KGe3AsP2 (space group Pmc2_1, orthorhombic); hybrid DFT (HSE06); calculated direct gap Eg^dir: 1.93 eV
BaSr4Au2O8 (space group I4/mmm, tetragonal); hybrid DFT (HSE06); calculated direct gap Eg^dir: 3.02 eV
Ca3Zr2O7 (space group Cmcm, orthorhombic); hybrid DFT (HSE06); calculated direct gap Eg^dir: 5.04 eV; calculated Eg (with SOC): 5.04 eV
vanadium tetraphosphide (space group C2/c, monoclinic); hybrid DFT (HSE06); calculated direct gap Eg^dir: 1.26 eV
Sm2(CN2)3 (space group C2/m, monoclinic); hybrid DFT (HSE06) (remark: 4f levels left out); calculated direct gap Eg^dir: 3.72 eV; calculated Eg (with SOC): 3.57 eV
Ca3Al2Ge3O12 (space group Ia-3d); hybrid DFT (HSE06); calculated direct gap Eg^dir: 5.68 eV; vs experiment: optical gap 6.0 eV (garnet, approximate, absorption edge near 210 nm, diffuse reflectance)
Na2GdCl5 (space group Pnma, orthorhombic); hybrid DFT (HSE06); calculated direct gap Eg^dir: 5.79 eV
BaAl2O(BO3)2 (space group R32, rhombohedral); hybrid DFT (HSE06); calculated direct gap Eg^dir: 6.45 eV; vs experiment: optical gap 6.19 eV
Hf11TiO12N8 (space group Pmm2, orthorhombic); hybrid DFT (HSE06); calculated direct gap Eg^dir: 2.47 eV; calculated Eg (with SOC): 2.45 eV
Mg3InGaO6 (space group R3m); HSEsol; calculated direct gap Eg^dir: 3.92 eV; volumetric mass density: 4.65 g cm⁻³; energy above the convex hull of competing phases: 60 meV/atom
In4Sb3P (space group Pmm2); hybrid DFT (HSE06); calculated direct gap Eg^dir: 0.27 eV; calculated Eg (with SOC): 0.09 eV
rock-salt strontium monoselenide; hybrid DFT (HSE06); calculated direct gap Eg^dir: 3.70 eV; vs experiment: smallest direct gap 4.47 eV (NaCl structure, 2 K, at X)
SrBiS2F (space group P4/nmm, tetragonal); hybrid DFT (HSE06); calculated direct gap Eg^dir: 1.22 eV; calculated Eg (with SOC): 0.69 eV; vs experiment: optical gap 1.07 eV (at an unstated temperature, by optical absorption, on a powder)
CuPt-ordered InGaP2; hybrid DFT (HSE06); calculated direct gap Eg^dir: 1.54 eV; vs experiment: band gap 1.85 eV (CuPt-ordered, 298 K, ordered alloy, smallest gap observed)
Pb2TeO5 (space group C2/c, monoclinic); hybrid DFT (HSE06); calculated direct gap Eg^dir: 3.65 eV; calculated Eg (with SOC): 3.23 eV
K2MnF8 (space group Pnma, orthorhombic); hybrid DFT (HSE06); calculated direct gap Eg^dir: 2.05 eV
KC3O4N3 (space group C2/m); hybrid DFT (HSE06); calculated direct gap Eg^dir: 1.82 eV
NGW (space group I-4, tetragonal); r2SCAN+U+rVV10; calculated direct gap Eg^dir: 4.48 eV; calculated Eg (with SOC): 4.36 eV
Pb2CdBr6 (space group P-3, trigonal); hybrid DFT (HSE06); calculated direct gap Eg^dir: 3.98 eV
Zn(H2PO2)2 (space group Pmma); hybrid DFT (HSE06); calculated direct gap Eg^dir: 5.95 eV
NaSr3NbO6 (space group R-3c, rhombohedral); hybrid DFT (HSE06); calculated direct gap Eg^dir: 4.95 eV
MgZrN2 (space group I4_1/amd, tetragonal); HSE06+D3; calculated direct gap Eg^dir: 1.54 eV; calculated Eg (with SOC): 1.51 eV; volumetric mass density: 5.43 g cm⁻³; energy above the convex hull of competing phases: -107 meV/atom
MgZnSnO4 (space group P4_322, tetragonal); DFT (r2SCAN); calculated direct gap Eg^dir: 3.05 eV
BaCuTeF (space group P4/nmm, tetragonal); hybrid DFT (HSE06); calculated direct gap Eg^dir: 1.94 eV; calculated Eg (with SOC): 1.72 eV; vs experiment: band gap 2.3 eV (P4/nmm, 298 K, bulk), band gap 2.3 eV (298 K, bulk sample)
Y2ZnO4 (space group Fd-3m, cubic); hybrid DFT (HSE06); calculated direct gap Eg^dir: 4.25 eV; calculated Eg (with SOC): 4.24 eV
GeI2F2 (space group C2/c, monoclinic); hybrid DFT (HSE06); calculated direct gap Eg^dir: 3.58 eV; calculated Eg (with SOC): 3.33 eV
Ag3PSe4 (space group Pmn21); hybrid DFT (HSE06); calculated direct gap Eg^dir: 1.55 eV
thallium(I) metavanadate (space group Pbcm, orthorhombic); hybrid DFT (HSE06); calculated direct gap Eg^dir: 3.92 eV; calculated Eg (with SOC): 3.84 eV
K2PbIn2O6 (space group Cmcm); DFT (r2SCAN); calculated direct gap Eg^dir: 2.28 eV
o-trizirconium tetranitride; hybrid DFT (HSE06); calculated direct gap Eg^dir: 1.99 eV; calculated Eg (with SOC): 1.97 eV; vs experiment: band gap 1.8 eV (optical absorption); Zr3N4 (cubic Th3P4 type, I-43d): band gap 1.6 eV (direct; spectroscopy combined with theory, soft X-ray spectroscopy)
RbZn4As3 (space group P4/mmm, tetragonal); DFT (r2SCAN); calculated direct gap Eg^dir: 0.30 eV; vs experiment: band gap 0.58 eV (polycrystal, Arrhenius fit of intrinsic resistivity above 595 K)
SnGeO4 (space group P-42_1m, tetragonal); hybrid DFT (HSE06); calculated direct gap Eg^dir: 3.07 eV; calculated Eg (with SOC): 3.07 eV